First-principles data

Al3InN4 in Pm-3m
functional: PET-OMat-S (machine-learned potential)
volume: 9.8 Å³/atom

PbNbCSn in P3m1, at p = 3 GPa
functional: DFT (PBE)
lattice constant a: 3.385 Å
density: 8.608 g/cm³
mean distance to the nearest neighbour: 2.298 Å
shortest distance from Nb to its first shell of neighbours: 1.984 Å
longest distance from Nb to its first shell of neighbours: 1.984 Å
change in volume: -6.285 %

Ga5AlP4As2 in P3m1
functional: DFT (PBE)
mean electron mass: 0.22 m_e

HgZnSeTe in P2
functional: MACE-MPA-0 (machine-learned potential)
shear modulus (Hill average): 14.51 GPa
Young's modulus (Hill average): 37.27 GPa

V2CO in R-3m
functional: DFT (r2SCAN)
density of states within about 0.2 eV of the Fermi level: 0.475 states/eV per atom
mean Fermi velocity: 4.298 10⁵ m/s

Na2PtO6 in R-3
functional: DFT (PBE)
lattice constant a: 6.120 Å
lattice constant c: 9.867 Å
density: 5.246 g/cm³
mean distance to the nearest neighbour: 1.735 Å
shortest distance from Pt to its first shell of neighbours: 2.036 Å
longest distance from Pt to its first shell of neighbours: 2.036 Å

rutile TiO2 in P42/mnm, -3% biaxial strain in the (001) plane, other dimensions held
functional: DFT (r2SCAN)
calculated band gap: 2.31 eV
measured: unstrained TiO2 (rutile, P42/mnm): band gap 3.1 eV

Mg2SSe in P3m1
functional: DFT (PBE)
lowest optical phonon at the zone centre (negative if imaginary): 73.30 cm⁻¹
mean electronic relative permittivity: 4.338

1T-SnSe2
functional: hybrid DFT (HSE06)
calculated band gap: 0.87 eV
measured: band gap 1.2 eV (300 K, optical absorption)

HgZnSSe in R3m
functional: DFT (PBEsol)
energy of formation: -0.43 eV/atom

K2Mn3Si5O14 in P-1
functional: PBE+U
lattice constant a: 6.143 Å
lattice constant b: 7.069 Å
lattice constant c: 7.949 Å

NiCu in C2/m
functional: DFT (PBE)
volume: 11.4 Å³/atom

Ba2HfZrO6 in P4/mmm, -1.5% [110] uniaxial strain, lateral dimensions fixed
functional: HSE06@PBE
calculated smallest direct gap: 5.311 eV

PbSe, sheet, in-plane εxx = εyy = +2.4%
functional: PET-OMAD-S (machine-learned potential)
remark: without LO-TO splitting
top optical phonon: 171 cm-1

SrAuAs in P6_3/mmc, biaxially strained by +3% in the (10-10) plane
functional: DFT (r2SCAN)
volume: 25.8 Å³/atom

NaBiO2 in R-3m, (10-10) plane strained biaxially by +4.5%, remaining dimensions unchanged
functional: DFT (PBE)
mean distance to the nearest neighbour: 2.497 Å
shortest distance from Bi to its first shell of neighbours: 2.453 Å
longest distance from Bi to its first shell of neighbours: 2.482 Å